Computed values

| Crystal | Space group | System | Functional | Remark | Result | expt. |
|---|---|---|---|---|---|---|
| rhombohedral Sb2Te3 | R-3m | +2.4% shear strain between [11-20] and [0001] | HSE06+D3(BJ) | - | computed bandgap energy 0.17 eV | unstrained Sb2Te3 (layered quintuple-layer structure, R-3m): band gap = 0.2 eV (scanning tunneling spectroscopy) |
| ClIK | Cm | - | HSE | - | volume 42.7 A^3/atom | - |
| ordered Cd0.8Hg0.2S0.8Te0.2 | Imm2 | biaxially strained by +2% in the (001) plane | PET-OMat-S (machine-learned potential) | without LO-TO splitting | top zone-centre optical mode 249 cm⁻¹ | - |
| CSi3 | Imm2 | biaxially strained by -4.5% in the (001) plane | r²SCAN | - | min. optical phonon freq. at Γ (imag. as negative) 77.20 cm⁻¹ | - |
| HfN2V3 | Amm2 | - | r²SCAN | - | DOS near E_F (about ±0.2 eV) 0.836 states/eV per atom | - |
| RhRu2 | I4/mmm | - | HISS | - | volume 13.2 A^3/atom | - |
| W2S3Te | Pm | - | rVV10 | - | volume 20.8 A^3/atom | - |
| Br5Fr2Li3 | C2/m | - | GGA-PBEsol | - | ε_s 9.0 | - |